DFT results

cubic AlF3
functional: PBE+D3(BJ)
remark: doubtful
orientationally averaged effective hole mass (harmonic average): 2.739 m_e

Zr3TiCo4Sb4 [#215]
functional: r²SCAN
volume: 18.2 Å³/atom

PdPt3Se4S4 [P-1]
functional: revPBE
remark: doubtful: it includes the strain energy of another functional's geometry
excess enthalpy over a mechanical mixture of P21/c PdSeS and P21/c PtSeS: -0.692 meV atom⁻¹

Ti2RuAl [P4/mmm]
functional: PBEsol
B_0: 161 GPa

AgSnSe2 [#166], Ga dopant on a Sn site (GaSn), substituted fraction x = 1/7
functional: PET-OMat-S (machine-learned potential)
energy of substitution: 0.09 eV

La2Ti2O7 pyrochlore
functional: HSEsol
theoretical bandgap energy: 4.37 eV
experiment: La2Ti2O7 (P21): optical gap 4.0 eV

ZrTiGeSi3 [#5], (100)-oriented surface, film 8.7 angstroms in thickness
functional: LDA
density of states within about 0.2 eV of the Fermi energy: 0.482 states/eV per atom

TiSiO4 [#216], Al dopant on a Si site (AlSi), substituted fraction x = 1/4
functional: r²SCAN
remark: doubtful: it includes the strain energy of another functional's geometry
energy of substitution: 2.60 eV

W2MoS5Se, sheet
functional: HSE06@PBE
remark: doubtful
electron affinity (EA): 3.79 eV

M'-YTaO4 [#13]
functional: HSE06
theoretical bandgap energy: 5.64 eV
experiment: optical gap 5.1 eV (at an unstated temperature, from absorption and luminescence, on a powder)

NiAs-type NiBi, neutral Bi antisite on the Ni site (BiNi), 32-atom host supercell
functional: r²SCAN
density of states within about 0.4 eV of the Fermi energy: 0.564 states/eV per atom

trigonal Te [P3121], neutral O interstitial, 27-atom cell, from the pure elements
functional: PBE
remark: doubtful: it includes the strain energy of another functional's geometry
E_f: -0.47 eV

AgCu2Sn [#63], (001)-oriented surface, film 4.4 angstroms in thickness
functional: PBEsol
work function Φ: 4.50 eV

Ta [Im-3m]
functional: PW91
density of states within about 0.4 eV of the Fermi energy: 1.281 states/eV per atom
orientationally averaged unscreened plasma frequency: 9.121 eV
orientationally averaged ρλ figure of merit: 4.109 10⁻¹⁶ Ω m²
experiment: plasma energy 7.2 eV (295 K, Drude fit)

Sb2Se3 [#62], sheet, 2-layer slab
functional: PBE+D3(BJ)
cleavage energy: 0.56 J/m^2

C54 TiSi2 [Fddd], (001) surface, 8.5 Å film
functional: PBEsol
average nearest-neighbor distance: 2.501 angstrom
geometric slab thickness excluding atomic radii: 6.396 angstrom
closest atom–atom distance: 2.477 angstrom